TaNb2W3C5 (Cm), +1% biaxial strain in the (010) plane by PBEsol → theoretical band gap 0.0 eV
K2NiF6 (Fm-3m) by PBEsol → theoretical lowest direct bandgap 1.528 eV
ordered WS1.25Se0.75 (Cm), -1% uniaxial strain along [001] by PBE+D3(BJ) → direction-averaged hole mass m_h (harmonic mean) 0.727 m_0, strain energy per atom 1.345 meV atom⁻¹, axial stress under uniaxial loading (tensile positive) -2.287 GPa
LiCaMg2 (P4/mmm), +1.2% biaxial strain in the (001) plane by PBEsol (remark: without LO-TO splitting) → highest phonon wavenumber at q = 0 (without LO–TO splitting) 324 1/cm
ordered GeS0.5Se1.5 (C2) by SevenNet-0 (machine-learned potential) → lowest optical-branch frequency at the BZ center (negative for an imaginary mode) 47.40 1/cm
MoSTe (R3m), -1.6% biaxial strain in the (0001) plane by r2SCAN+D3(BJ) → atomic volume 21 A^3/atom
TaW2Ge3Si3 (Cm) by PET-OMAD-S (machine-learned potential) → lowest optical-branch frequency at the BZ center (negative for an imaginary mode) 116.4 1/cm
HfPtS4, sheet, +1% biaxial strain in its plane by HSE03 → electron affinity 5.0 eV
wurtzite ZnO (P6_3mc) by PBE → atomic volume 12 A^3/atom [measured: volume = 11.90 Å³/atom (293 K, diffraction)]
YScInN3 (Imm2) by SCAN → theoretical lowest direct bandgap 1.968 eV
SnSi5C6 (P3m1), +1% uniaxial strain along [0001] by PET-OMat-S (machine-learned potential) → strain energy per atom 1.699 meV atom⁻¹, axial stress under uniaxial loading (tensile positive) 4.655 GPa
Ag3BO3 (R-3c), +1.5% biaxial strain in the (0001) plane by PBE → strain energy per atom 0.980 meV atom⁻¹, average in-plane stress (σ_xx + σ_yy)/2 (tensile > 0) 0.698 GPa
Hf3Nb5N8 (Fmm2) by MACE-MPA-0 (machine-learned potential) → G_H 167.8 GPa, Young's modulus (Voigt–Reuss–Hill average) 429.8 GPa, Hill-averaged Poisson ratio 0.281, longitudinal sound velocity v_l (polycrystalline) 7.261 km s⁻¹, transverse acoustic velocity v_T in polycrystalline form 4.010 km s⁻¹, Debye temperature from elastic wave velocities 597.1 K
MgPtO2 (R-3m) by SevenNet-0 (machine-learned potential) → elastic tensor component C44 44.98 GPa
LiC (Immm) by PBE → direction-averaged hole mass m_h (harmonic mean) 1.866 m_0
ordered Hf0.25Zr0.75O2 (P-4m2), -2.4% biaxial strain in the (001) plane by PBEsol+SOC → electron effective mass m* 0.87 m_0
Ta2O5 (Pmmn) by PBEsol → relative energy vs. the I4/mmm polymorph -149.8 meV atom⁻¹
NiAsO3 (R3c) by PBEsol (remark: not the ground state) → density 5.829 g/cm³, nearest-neighbor distance averaged over all atoms 1.875 Å, lattice parameter a 5.019 Å, c-axis length 14.23 Å, average Ni-site bond length (6 nearest neighbors) 2.068 Å
MgZn2O3 (Imm2), +0.8% biaxial strain in the (001) plane by PET-OMAD-S (machine-learned potential) → strain energy per atom 0.475 meV atom⁻¹, average in-plane stress (σ_xx + σ_yy)/2 (tensile > 0) 0.790 GPa
SrC2N2S2 (C2/c) by PBE (remark: doubtful) → direction-averaged hole mass m_h (harmonic mean) 1.587 m_0
PbHgS2 (R3m), at 1.5 GPa by PBE+D3(BJ) → atomic volume 23 A^3/atom
CuCo6Ni5 (P3m1) by PET-OMat-S (machine-learned potential) → elastic tensor component C44 68.98 GPa
SnPtSe4, 2D form, -1.2% biaxial strain in its plane by PBE → theoretical lowest direct bandgap 1.253 eV
Ge2SiN4 (Pm), -1% uniaxial strain along [010] by LDA → maximum first-shell Si–neighbour separation r_max 1.767 Å, average transverse strain 0.211 %